| compound | symmetry | system | functional | result | measured |
|---|---|---|---|---|---|
| Sb4S4BrI3 | Pm | +1% uniaxial strain along [001] | PBE+D3(BJ) | lattice constant a 8.368 Å; lattice constant b 4.017 Å; lattice constant c 10.12 Å; density 5.253 g/cm³; mean distance to the nearest neighbour 2.699 Å; shortest distance from S to its first shell of neighbours 2.506 Å | - |
| AlB2-type yttrium diboride | - | [1-100] axis strained uniaxially by +0.75% | GGA-PBEsol | lattice constant a 3.290 Å; lattice constant c 3.812 Å; density 5.158 g/cm³; mean distance to the nearest neighbour 2.155 Å; shortest distance from B to its first shell of neighbours 1.889 Å; longest distance from B to its first shell of neighbours 1.908 Å | unstrained YB2 (AlB2 type, P6/mmm): a = 3.298 Å, density = 5.05 g/cm³ (calculated from lattice parameters) |
| magnesium tin nitride | #156 | pressure: 20 GPa | GGA-PBEsol | lattice constant a 3.298 Å; lattice constant c 5.261 Å; density 5.729 g/cm³; mean distance to the nearest neighbour 1.974 Å; shortest distance from Mg to its first shell of neighbours 1.974 Å; longest distance from Mg to its first shell of neighbours 2.013 Å | - |
| rock-salt calcium monosulfide | - | pressure: 1.5 GPa | r²SCAN | lattice constant a 5.660 Å; density 2.643 g/cm³; mean distance to the nearest neighbour 2.830 Å; shortest distance from Ca to its first shell of neighbours 2.830 Å; longest distance from Ca to its first shell of neighbours 2.830 Å; change in volume -2.301 % | CaS (Fm-3m) at ambient pressure: a = 5.689 Å (powder, X-ray diffraction); CaS (oldhamite, Fm-3m) at ambient pressure: density = 2.58 g/cm³ (298 K) |
| NiPtMn6N2 | #123 | biaxially strained by +1.2% in the (001) plane | LDA | lattice constant a 3.707 Å; lattice constant c 7.275 Å; density 10.15 g/cm³; mean distance to the nearest neighbour 1.985 Å; shortest distance from N to its first shell of neighbours 1.805 Å; longest distance from N to its first shell of neighbours 1.854 Å | - |
| ordered Mg0.25Cd0.25Zn0.5O | #156 | - | GGA-PBE | lattice constant a 3.362 Å; lattice constant c 10.97 Å; density 5.125 g/cm³; mean distance to the nearest neighbour 2.017 Å | - |
| Sn5MgO6 | #99 | - | PBE+D3(BJ) | lattice constant a 3.864 Å; lattice constant c 13.93 Å; density 5.699 g/cm³; mean distance to the nearest neighbour 2.177 Å | - |
| disodium metasilicate | #36 | - | r²SCAN | lattice constant a 10.50 Å; lattice constant b 6.061 Å; lattice constant c 4.788 Å; density 2.661 g/cm³; mean distance to the nearest neighbour 1.841 Å | a = 10.43, b = 6.02, c = 4.81 Å (diffraction, on the paper's own axes), density = 2.614 g/cm³ |
| AlBiO3 | #140 | pressure: 16 GPa | GGA-PBEsol | lattice constant a 5.167 Å; lattice constant c 7.460 Å; density 9.472 g/cm³; mean distance to the nearest neighbour 1.966 Å; mean distance from the Bi site to its 8 nearest neighbours 2.495 Å | AlBiO3 (perovskite, R3c) at ambient pressure: density = 8.201 g/cm³ (from unit-cell volume) |
| HgIr4Mn2Ge | #166 | biaxially strained by -3% in the (0001) plane | GGA-PBE | lattice constant a 4.247 Å; lattice constant c 22.40 Å; density 16.40 g/cm³; mean distance to the nearest neighbour 2.563 Å; shortest distance from Mn to its first shell of neighbours 2.526 Å; longest distance from Mn to its first shell of neighbours 3.109 Å | - |
| calcium pyrotantalate | #227 | - | GGA-PBE | lattice constant a 10.53 Å; density 6.301 g/cm³; mean distance to the nearest neighbour 2.069 Å | a = 10.42 Å (pyrochlore) |
| Hg2MgS2Se | #156 | pressure: 2 GPa | GGA-PBE | lattice constant a 4.183 Å; lattice constant c 10.23 Å; density 6.086 g/cm³; mean distance to the nearest neighbour 2.536 Å; mean distance from the Hg site to its 4 nearest neighbours 2.592 Å | - |
| orthorhombic platinum monosilicide | #62 | [010] axis strained uniaxially by +1% | GGA-PBEsol | lattice constant a 5.569 Å; lattice constant b 3.644 Å; lattice constant c 5.890 Å; density 12.40 g/cm³; mean distance to the nearest neighbour 2.420 Å; shortest distance from Pt to its first shell of neighbours 2.420 Å | PtSi (Pnma): a = 5.595, b = 3.603, c = 5.932 Å (diffraction, on the paper's own axes); unstrained PtSi (MnP type, Pnma): density = 12.4 g/cm³ |
| CoFeB | #57 | [001] axis strained uniaxially by +0.75% | GGA-PBE | lattice constant a 5.014 Å; lattice constant b 5.020 Å; lattice constant c 4.236 Å; density 7.823 g/cm³; mean distance to the nearest neighbour 2.137 Å; shortest distance from B to its first shell of neighbours 2.118 Å | - |
| alpha-BeCl2 | Ibam | - | PBE+D3(BJ) | lattice constant a 5.168 Å; lattice constant b 9.771 Å; lattice constant c 5.205 Å; density 2.019 g/cm³; mean distance to the nearest neighbour 2.032 Å | a = 5.285, b = 9.807, c = 5.227 Å (diffraction, on the paper's own axes), density = 1.899 g/cm³ (α' (metastable, orthorhombic body-centred, SiS2 type)) |
| Fe3SbO4F3 | #155 | - | PBE+U | lattice constant a 14.65 Å; lattice constant c 3.838 Å | - |